Calculated properties

| crystal | symmetry | system | functional | remark | result | experiment |
|---|---|---|---|---|---|---|
| B2 TiOs | - | on the lattice of TiMo | DFT-r2SCAN | doubtful | ⟨vF⟩ 5.698 10⁵ m/s | - |
| L11 PtCu | No. 166 | - | DFT-r2SCAN | - | ⟨vF⟩ 8.050 10⁵ m/s; direction-averaged Drude plasma frequency 7.165 eV; in-plane Drude plasma frequency 8.004 eV; intraband plasma frequency ωp (E ∥ c) 5.086 eV; direction-averaged ρλ 8.290 10⁻¹⁶ Ω m²; basal-plane ρλ 6.748 10⁻¹⁶ Ω m² | - |
| LiPt | P-6m2 | - | DFT-PBEsol | - | ⟨vF⟩ 8.708 10⁵ m/s; G_Hill 57.32 GPa; polycrystalline Young's modulus (Hill) 149.9 GPa; elastic constant C11 313.8 GPa; elastic constant C12 134.0 GPa; elastic constant C13 45.58 GPa | - |
| hcp Re | No. 194 | +2.4% biaxial strain in the (0001) plane, other dimensions held | DFT-PBE | doubtful | ⟨vF⟩ 4.405 10⁵ m/s | - |
| L12 Ni3Ge | - | at 8 GPa | DFT-PBE | - | ⟨vF⟩ 1.684 10⁵ m/s | - |
| V2C | No. 164 | on the lattice of Ta2C | DFT-PBEsol | - | ⟨vF⟩ 1.778 10⁵ m/s; direction-averaged Drude plasma frequency 2.262 eV; in-plane Drude plasma frequency 2.364 eV; intraband plasma frequency ωp (E ∥ c) 2.044 eV; direction-averaged ρλ 20.09 10⁻¹⁶ Ω m²; ρ0λ along c 21.82 10⁻¹⁶ Ω m² | - |
| B19 MoIr | Pmma | - | revTPSS | - | ⟨vF⟩ 5.790 10⁵ m/s | - |
| hcp Cd | P63/mmc | +0.75% biaxial strain in the (10-10) plane | DFT-r2SCAN | - | ⟨vF⟩ 13.66 10⁵ m/s; direction-averaged Drude plasma frequency 7.824 eV; direction-averaged ρλ 12.71 10⁻¹⁶ Ω m²; mean in-plane normal stress in the tension-positive convention 0.735 GPa | - |
| fcc Ca | No. 225 | at 1.5 GPa | DFT-PBEsol | - | ⟨vF⟩ 3.293 10⁵ m/s; G_Hill 7.97 GPa; polycrystalline Young's modulus (Hill) 21.35 GPa; elastic constant C11 26.89 GPa; elastic constant C12 19.85 GPa; elastic constant C44 13.64 GPa | Ca (Fm-3m) at ambient pressure: C11 = 28 GPa, C12 = 18.22 GPa (inelastic neutron scattering), C44 = 16.3 GPa (inelastic neutron scattering); Ca (fcc, Fm-3m) at ambient pressure: shear modulus = 7.36 GPa (298 K, annealed); Ca (α (fcc), Fm-3m) at ambient pressure: Young's modulus = 19.6 GPa |
| alpha′-Ag3In | Pm-3m | - | DFT-PBE | - | ⟨vF⟩ 11.81 10⁵ m/s; G_Hill 20.50 GPa; polycrystalline Young's modulus (Hill) 56.64 GPa; elastic constant C11 92.04 GPa; elastic constant C12 73.73 GPa; elastic constant C44 34.85 GPa | Ag3In (alloy, P63/mmc): Young's modulus = 82.3 GPa (303 K, nanoindentation) |
| KSn | No. 63 | - | DFT (LDA) | doubtful | ⟨vF⟩ 4.415 10⁵ m/s | - |
| Au2CuIn | No. 156 | on the lattice of Au2AgIn | DFT-PBE | - | ⟨vF⟩ 9.650 10⁵ m/s | - |
| L10 NiCu | P4/mmm | - | DFT-PBEsol | - | ⟨vF⟩ 2.961 10⁵ m/s; G_Hill 74.27 GPa; polycrystalline Young's modulus (Hill) 198.8 GPa; elastic constant C11 333.9 GPa; elastic constant C12 107.3 GPa; elastic constant C13 175.1 GPa | Cu0.5Ni0.5 (alloy, Fm-3m): Young's modulus = 200 GPa (film, homogeneous annealed foil, (111) texture, in-plane, microtensile test) |
| Ru2GeHf | No. 123 | - | DFT (LDA) | - | ⟨vF⟩ 2.822 10⁵ m/s | - |
| RhAl3 | No. 221 | - | DFT (LDA) | doubtful | ⟨vF⟩ 6.016 10⁵ m/s | - |
| TaMo3 | No. 123 | on the lattice of WMo3 | LAK | - | ⟨vF⟩ 7.309 10⁵ m/s | - |
| WMoGe | No. 156 | - | DFT (LDA) | - | ⟨vF⟩ 3.125 10⁵ m/s | - |
| LuIn3 | No. 221 | - | optB86b-vdW | doubtful | ⟨vF⟩ 7.470 10⁵ m/s | - |
| TaGa3 | No. 139 | - | WC | doubtful | ⟨vF⟩ 3.744 10⁵ m/s | - |
| RbIn | No. 227 | - | LDA (VWN) | - | ⟨vF⟩ 4.316 10⁵ m/s | - |
| beta1-Ni3Si | - | at 6 GPa | DFT-r2SCAN | - | ⟨vF⟩ 1.745 10⁵ m/s; direction-averaged Drude plasma frequency 2.011 eV; direction-averaged ρλ 22.35 10⁻¹⁶ Ω m² | - |
| Cu3Au-type PdCu3 | - | - | WC | doubtful | ⟨vF⟩ 6.912 10⁵ m/s | - |
| RuIr | No. 187 | on the lattice of LiIr | vdW-DF-cx | doubtful | ⟨vF⟩ 5.786 10⁵ m/s | - |
| AgCu2In | No. 187 | - | DFT-PBEsol | doubtful | ⟨vF⟩ 9.818 10⁵ m/s | - |
| anti-CdI2-type Ta2C | - | +3% uniaxial strain along [0001] | DFT-PBEsol | doubtful | ⟨vF⟩ 3.797 10⁵ m/s; direction-averaged Drude plasma frequency 3.413 eV; in-plane Drude plasma frequency 3.305 eV | - |
| dhcp La | No. 194 | - | vdW-DF | doubtful | ⟨vF⟩ 2.355 10⁵ m/s | - |
| TiNbMoAl | F-43m | on the lattice of TiNbMoRu | DFT-PBEsol | - | ⟨vF⟩ 2.416 10⁵ m/s; G_Hill 57.41 GPa; polycrystalline Young's modulus (Hill) 158.0 GPa; elastic constant C11 258.2 GPa; elastic constant C12 189.7 GPa; elastic constant C44 81.11 GPa | - |
| L12 Ni3Sn | - | - | DFT-r2SCAN | - | ⟨vF⟩ 1.526 10⁵ m/s | - |
| L12 AuCu3 | - | - | DFT (LDA) | doubtful | ⟨vF⟩ 8.381 10⁵ m/s | - |
| CuAl2 | P-3m1 | - | DFT-PBEsol | doubtful | ⟨vF⟩ 10.58 10⁵ m/s | - |
| LaAlSi | No. 187 | - | DFT-PBE | - | ⟨vF⟩ 4.216 10⁵ m/s | - |
| omega-phase Ti | - | - | DFT-PBEsol | - | ⟨vF⟩ 2.354 10⁵ m/s; G_Hill 64.36 GPa; polycrystalline Young's modulus (Hill) 163.7 GPa; elastic constant C11 205.9 GPa; elastic constant C12 86.69 GPa; elastic constant C13 57.84 GPa | shear modulus = 60 GPa (polycrystal, resonant ultrasound), Young's modulus = 152 GPa (polycrystal, resonant ultrasound), C11 = 178.9 GPa (300 K, measured polycrystal stiffness), C12 = 90.2 GPa (300 K, measured polycrystal stiffness), C13 = 60.8 GPa (300 K, measured polycrystal stiffness) |